Calculated properties

Ba2SiO4 in I-42m | HSE06 hybrid DFT | computed lowest direct bandgap 4.80 eV | volumetric mass density 3.97 g/cm^3 [measured: Ba2SiO4 (Pnma): density = 5.48 g/cm³ (Eu2+-activated phosphor)]
TlBaPO4 in Pnma | HSEsol | computed lowest direct bandgap 4.19 eV | computed band gap including spin-orbit coupling 3.80 eV | volumetric mass density 6.26 g/cm^3 | formation energy with respect to competing phases 38 meV/atom
cobalt tin fluoride (CoSnF6) in R-3 | r²SCAN+U | computed lowest direct bandgap 3.36 eV
orthorhombic CsPbBr3 in Pnma | HSE06 hybrid DFT | computed lowest direct bandgap 3.83 eV
cesium nickel oxide (Cs3Ni2O5) in C2/m | r²SCAN+U | computed lowest direct bandgap 0.20 eV
cadmium telluride (CdTe) in I4/m | DFT (PBE) | computed lowest direct bandgap 0.71 eV [measured: CdTe (zinc blende, F-43m): band gap = 1.5 eV]
lithium niobium sulfide (Li3NbS4) in P-43m | HSE06 hybrid DFT | computed lowest direct bandgap 4.06 eV
CsAgBTe2 in C222 | HSE06 hybrid DFT | computed lowest direct bandgap 2.33 eV
BaBe2Si2O7 in Pmn21 | HSE06 hybrid DFT | computed lowest direct bandgap 7.98 eV
Ba4Mg3(CO3)6(C2O4) in P-1 | PBE0 | computed lowest direct bandgap 5.69 eV | volumetric mass density 3.80 g/cm^3 | formation energy with respect to competing phases 34 meV/atom
rubidium potassium sulfide (RbKS) in Pnma | HSE06 hybrid DFT | computed lowest direct bandgap 3.40 eV
nickel hafnium fluoride (NiHfF6) in R-3 | r²SCAN+U | computed lowest direct bandgap 5.54 eV
barium lead fluoride (BaPb2F6) in I4/mmm | HSEsol | computed lowest direct bandgap 5.95 eV | computed band gap including spin-orbit coupling 4.97 eV | volumetric mass density 6.97 g/cm^3 | formation energy with respect to competing phases 5 meV/atom
CaMn2F6 in P-3m1 | r²SCAN+U | computed lowest direct bandgap 4.62 eV
Ba3CrO5 in I4/mcm | r²SCAN+U+rVV10 | computed lowest direct bandgap 1.76 eV
sodium barium antimonide (NaBaSb) in P-62m | HSE06 hybrid DFT | computed lowest direct bandgap 1.35 eV
lanthanum copper technetium oxide (LaCuTc2O6) in R32 | r²SCAN+rVV10 | computed lowest direct bandgap 0.90 eV
PbHfO3 in Pnma | HSE06 hybrid DFT | computed lowest direct bandgap 3.79 eV [measured: PbHfO3 (perovskite, Pbam): band gap = 3.4 eV (optical measurement)]
ReBrCl3 in Immm | r²SCAN+rVV10 | computed lowest direct bandgap 1.33 eV
K2HgI4 in Fd-3m | HSE06 hybrid DFT | computed lowest direct bandgap 2.64 eV
lithium magnesium zirconium oxide (Li2MgZrO4) in I-4m2 | HSE06 hybrid DFT | computed lowest direct bandgap 4.93 eV
BaHf2O5 in I4/mcm | HSE06 hybrid DFT | computed lowest direct bandgap 4.06 eV
AgPSe3 in C2/m | HSE06 hybrid DFT | computed lowest direct bandgap 1.73 eV
FeVO(PO4) in C2/c | r²SCAN+U | computed lowest direct bandgap 0.91 eV
lanthanum manganese oxide (La2MnO4) in Cmce | r²SCAN+U | computed lowest direct bandgap 1.93 eV
potassium lithium indium telluride (K2Li3InTe4) in P-3m1 | HSEsol | computed lowest direct bandgap 1.84 eV | computed band gap including spin-orbit coupling 1.56 eV | volumetric mass density 3.94 g/cm^3 | formation energy with respect to competing phases -10 meV/atom
thallium lead cadmium selenide (Tl2PbCdSe4) in C2 | HSE06 hybrid DFT | computed lowest direct bandgap 0.72 eV
lithium boride (LiB) in Fd-3m | HSE06 hybrid DFT | computed lowest direct bandgap 2.01 eV
europium hafnium oxide (EuHfO3) in R-3c | HSE06 hybrid DFT | computed lowest direct bandgap 2.30 eV
BP in I-43d | HSE06 hybrid DFT | computed lowest direct bandgap 1.07 eV | volumetric mass density 3.04 g/cm^3 [measured: BP (F-43m): smallest direct gap = 4.25 eV (film, photo- and electroreflectance); BP (sphalerite, F-43m): density = 2.89 g/cm³ (300 K, pycnometry)]
barium nickel uranium oxide (Ba2NiUO6) in Fm-3m | HSE06 hybrid DFT | computed lowest direct bandgap 3.36 eV | volumetric mass density 7.67 g/cm^3
Cu2GaAlS4 in I-4 | HSE06 hybrid DFT | computed lowest direct bandgap 2.61 eV | volumetric mass density 3.89 g/cm^3 | formation energy with respect to competing phases 1 meV/atom